{"formula": "orthorhombic Ta2NbWRu2", "sg": "Cmmm", "xc": "GGA-PBEsol", "lowest zone-center optical phonon frequency (negative if imaginary) [cm⁻¹]": 101.6}
{"formula": "trigonal Mo3SnS7Te", "sg": "P3m1", "xc": "HSE06+D3(BJ)", "calculated energy band gap [eV]": 0.0}
{"formula": "In5AlAs2Sb4", "sg": "P3m1", "case": "-2% biaxial strain in the (0001) plane", "xc": "r²SCAN", "lowest zone-center optical phonon frequency (negative if imaginary) [cm⁻¹]": 24.13}
{"formula": "L21 ZrCu2In", "case": "P = 8 GPa", "xc": "GGA-PBEsol", "atomic volume [Å3/atom]": 15, "expt.": "ZrCu2In (Fm-3m) at ambient pressure: volume 16.15 Å³/atom (diffraction)"}
{"formula": "CoCu", "sg": "P63/mmc", "xc": "HSE12", "magnetic moment per atom [μ_B/atom]": 1.0}
{"formula": "TiO2-II", "sg": "Pbcn", "case": "applied [001]–[100] shear of +1.8%", "xc": "HSE06", "calculated energy band gap [eV]": 4.2, "expt.": "TiO2 (Pbcn): band gap 3.18 eV (powder, nanostructure, valence-loss EELS and UV-VIS diffuse reflectance)"}
{"formula": "orthorhombic Al2Ga2P3As", "sg": "Fmm2", "xc": "HISS", "calculated energy band gap [eV]": 2.4}
{"formula": "monoclinic NiWO4", "sg": "P2/c", "case": "biaxial ε_∥ = -1%, (001) plane", "xc": "r2SCAN+rVV10", "remark": "not the ground state", "calculated energy band gap [eV]": 1.6, "expt.": "NiWO4 (P2/c): optical gap 3.0 eV (from a Tauc plot that assumes an indirect gap, at room temperature, by optical absorption, on a platelet of compacted powder)"}
{"formula": "Cu2IrAg", "sg": "Pmmm", "case": "on the lattice of Ru2IrAg", "xc": "WC", "calculated energy band gap [eV]": 0.0}
{"formula": "tetragonal YTa2Si2C", "sg": "P4/mmm", "xc": "PBEsol+SOC", "atomic volume [Å3/atom]": 16}
{"formula": "orthorhombic ScIn3O6", "sg": "Pmn21", "xc": "r2SCAN+D3(BJ)-ATM", "CBM effective mass [m0]": 0.24}
{"formula": "trigonal SrGeSO6", "sg": "P312", "xc": "SevenNet-l3i5+D3(BJ) (machine-learned potential)", "atomic volume [Å3/atom]": 12}